## rutile manganese difluoride
r²SCAN+U results
atomic volume: 13.2 Å³/atom
lab value: volume = 13.10 Å³/atom (diffraction)